First-principles data

AuTeI (#14), +3% equibiaxial strain in (010)
functional: r2SCAN+rVV10
calculated smallest direct gap: 1.107 eV
experiment: unstrained AuTeI (P21/c): optical gap 0.9 eV (approximate value, spectral reflectance)

ZrTa3Si4 (#6)
functional: PET-OMAD-S (machine-learned potential)
volume per atom: 15.5 A^3/atom

Ti4W3IrSi8 (#6), pressurized to 4 GPa
functional: LDA
DOS within ~0.4 eV of EF: 0.613 states/eV per atom

InAl2As3 (#156)
functional: PET-OMat-S (machine-learned potential)
G_VRH: 33.43 GPa
Young's modulus (Voigt–Reuss–Hill average): 84.46 GPa
elastic constant C11: 108.8 GPa
elastic constant C12: 36.92 GPa
elastic constant C13: 30.57 GPa
elastic constant C33: 121.2 GPa

VP2O7 (#14), -2.4% equibiaxial strain in (001)
functional: PBEsol
remark: doubtful
DOS within ~0.4 eV of EF: 0.317 states/eV per atom
DOS spin polarization near EF: 99.64 %

As6SSe4Te4, two-dimensional structure, at the lattice parameters of Sb6SSe4Te4
functional: LDA
remark: doubtful: a control may not isolate what it is meant to, or may not be quite as described
E_vac − E_CBM: 4.75 eV

ordered Si0.875Ge0.125 (#8)
functional: PBEsol
remark: doubtful: the gap is so narrow that the bands may be inverted
electron effective mass: 0.28 m_0

yttrium niobate (YNbO4) (#13)
functional: HSEsol
calculated smallest direct gap: 5.272 eV
experiment: YNbO4 (monoclinic fergusonite, C2/c): band gap 4.55 eV (powder, UV-vis diffuse reflectance)

AgAs2 (#205)
functional: MACE-MPA-0 (machine-learned potential)
relative energy E_rel (reference: Pnnm structure): 55.73 meV atom⁻¹

ordered CsPbCl1.5Br1.5 (#115), under biaxial strain of +3% in the (001) plane, other dimensions fixed
functional: PBE
electron effective mass: 0.28 m_0

Co3Ag3Sn2 (#160), moments aligned ferromagnetically
functional: r2SCAN
DOS within ~0.2 eV of EF: 0.664 states/eV per atom
DOS spin polarization near EF: -56.46 %
maximum local spin moment: 1.957 μB

ordered Ba0.5Ca0.5SnO3 (#123), -1.6% equibiaxial strain in (001)
functional: LDA
lattice strain Δd/d0 of the (001) planes: 0.921 %

InGaCdO4 (#160), at the lattice parameters of InGaZnO4
functional: PBE
remark: doubtful
low-frequency dielectric constant: 10.6

B2 MgAu (#221)
functional: revPBE
volume per atom: 18.5 A^3/atom
experiment: volume 17.31 Å³/atom (diffraction)

akimotoite (magnesium metasilicate)
functional: PBEsol
crystal density: 3.772 g/cm^3
mean NN distance: 1.817 Å
length of lattice vector a: 4.746 Å
c: 13.59 Å
mean distance d_avg of the 6 nearest atoms from the Si site: 1.802 Å
experiment: density 3.81 g/cm³ (ilmenite type, from unit cell), a = 4.735, c = 13.576 Å (akimotoite (ilmenite type), 298 K, after decompression from high-pressure run)

Sn2Se3Te (P-3m1), on the lattice of Pt2Se3Te
functional: r2SCAN+D3(BJ)
calculated bandgap energy: 0.00 eV

TiPtSe2Te2 (P-3m1)
functional: r2SCAN+rVV10
DOS within ~0.2 eV of EF: 0.476 states/eV per atom
DOS spin polarization near EF: 61.40 %
maximum local spin moment: 0.309 μB

ordered In0.5Ga0.5N (#115)
functional: r2SCAN
volume per atom: 13.4 A^3/atom

PdReTe4 (P-3m1)
functional: rev-vdW-DF2
enthalpy of formation: 0.08 eV/atom

ordered IrGe0.5Si0.5 (#31)
functional: r2SCAN
DOS within ~0.2 eV of EF: 0.445 states/eV per atom

ReW2O9 (#164), under uniaxial strain of -2% in the [11-20] direction
functional: SCAN
volume per atom: 13.5 A^3/atom

TiMoCN (#160)
functional: BLYP
DOS within ~0.2 eV of EF: 0.428 states/eV per atom
⟨vF⟩: 4.784 10⁵ m/s

GaAl3O6 (Cm)
functional: PBEsol
shortest center-to-vertex distance in the Al coordination polyhedron: 1.763 Å
d_max from Al to its first coordination shell: 2.015 Å

HfSn3O8 (#8)
functional: revPBE
remark: doubtful: it includes the strain energy of another functional's geometry
enthalpy of formation: -1.86 eV/atom

WC-type niobium nitride, at the lattice parameters of WN
functional: optB88-vdW
calculated bandgap energy: 0.00 eV
experiment: unstrained NbN (phase not stated): band gap 0 eV (a metal, no gap)

PbZrS3 (#62), under biaxial strain of -3.6% in the (010) plane, other dimensions fixed
functional: PBE
electron effective mass: 0.78 m_0

cristobalite-type boron phosphate (#82)
functional: LDA
calculated bandgap energy: 7.73 eV

MgO (Fm-3m)
functional: GW (G₀W₀@PBE)
calculated bandgap energy: 7.30 eV
experiment: band gap 7.8 eV (rock-salt, approximate)

β-PdCu
functional: r2SCAN
volume per atom: 13.3 A^3/atom
experiment: volume 13.34 Å³/atom (diffraction)

cubic barium titanate, +0.75% equibiaxial strain in (001)
functional: PBEsol
calculated bandgap energy: 1.72 eV
experiment: unstrained BaTiO3 (Pm-3m): band gap 3.41 eV (thermal gap from high-temperature equilibrium conductivity (above 600 C), conductivity minimum vs PO2)

Ti3Fe6Sn2C (P-3m1)
functional: SevenNet-l3i5 (machine-learned potential)
lowest optical phonon frequency at Γ (imaginary shown as negative): -321.4 1/cm

RuNiAl2 (P4/mmm), -0.8% biaxial strain in the (001) plane
functional: PBEsol
lowest optical phonon frequency at Γ (imaginary shown as negative): 175.8 1/cm